Q: What does PET-MAD-S 1.6 (machine-learned potential) give for Sc2S (space group P-3m1) (+3.6% uniaxial strain parallel to [1-100])?
A: The lowest optical phonon frequency at Γ (imaginary shown as negative) is 177.8 cm^-1.

Q: What does B3LYP+SOC give for chalcopyrite CdSiAs2 (space group I-42d) (+3% shear strain between [110] and [001])?
A: The lowest optical phonon frequency at Γ (imaginary shown as negative) is 56.15 cm^-1.

Task: estimate the DFT-PBEsol result for TiCo2Ge (space group Fm-3m) (+2% biaxial strain in the (110) plane, other dimensions held).
Answer: lowest optical phonon frequency at Γ (imaginary shown as negative) 191.9 cm^-1

Task: estimate the PET-MAD-S 1.6 (machine-learned potential) result for GaN (biaxially strained by +3% in the (10-10) plane).
Answer: lowest optical phonon frequency at Γ (imaginary shown as negative) 140.5 cm^-1

Q: What does DFT-PBEsol give for Ta2YLaO8 (space group P2)?
A: The lowest optical phonon frequency at Γ (imaginary shown as negative) is 107.8 cm^-1, the one-third of the trace of the high-frequency dielectric tensor is 4.730 and the direction-averaged n(0) is 2.175.

Task: estimate the rev-vdW-DF2 result for Ge2Bi2Te5 (space group R3m).
Answer: lowest optical phonon frequency at Γ (imaginary shown as negative) 24.09 cm^-1

Task: estimate the DFT-PBEsol result for AgNi5 (space group P4/mmm).
Answer: lowest optical phonon frequency at Γ (imaginary shown as negative) 90.41 cm^-1

Task: estimate the DFT-HSE06 result for Sn2Cr (space group I4/mmm).
Answer: lowest optical phonon frequency at Γ (imaginary shown as negative) 135.8 cm^-1

Task: estimate the PET-OMat-S (machine-learned potential) result for InZrSc2 (space group Pmm2).
Answer: lowest optical phonon frequency at Γ (imaginary shown as negative) 86.34 cm^-1

Task: estimate the DFT-PBEsol result for RbKAs2F8 (space group C2).
Answer: lowest optical phonon frequency at Γ (imaginary shown as negative) 33.90 cm^-1, one-third of the trace of the high-frequency dielectric tensor 2.216 and direction-averaged n(0) 1.489

Task: estimate the DFT-r2SCAN result for AlLiRb2F6 (space group P-3m1).
Answer: lowest optical phonon frequency at Γ (imaginary shown as negative) 48.54 cm^-1

Task: estimate the DFT-r2SCAN result for SnZnCu2S4 (space group I-4).
Answer: lowest optical phonon frequency at Γ (imaginary shown as negative) 77.14 cm^-1, directionally averaged lattice thermal conductivity κ_L at 300 K 9.545 W/m·K, phonon thermal conductivity perpendicular to the c-axis at 300 K 9.434 W/m·K, c-axis κ_lat at 300 K 9.767 W/m·K and orientation-averaged phonon thermal conductivity at 300 K for isotopically pure material 9.652 W/m·K
When SnZnCu2S4 (I-4) is measured, the thermal conductivity is 4.72 W/(m K) (300 K) and the thermal conductivity is 5.1 W/(m K) (single crystal, 295 K, 3-omega method).

Task: estimate the SevenNet-0 (machine-learned potential) result for B20 RuGe.
Answer: lowest optical phonon frequency at Γ (imaginary shown as negative) 65.03 cm^-1

Task: estimate the DFT-HSE06 result for Ag2PdLa (space group R3m).
Answer: lowest optical phonon frequency at Γ (imaginary shown as negative) 51.45 cm^-1

Q: What does DFT-r2SCAN give for HgMgSi2As3P (space group P1)?
A: The lowest optical phonon frequency at Γ (imaginary shown as negative) is 50.71 cm^-1.

Task: estimate the DFT-r2SCAN result for CdMgS2 (space group Pmn21) (-1.2% uniaxial strain along [001]).
Answer: lowest optical phonon frequency at Γ (imaginary shown as negative) 51.14 cm^-1, one-third of the trace of the high-frequency dielectric tensor 4.515 and direction-averaged n(0) 2.125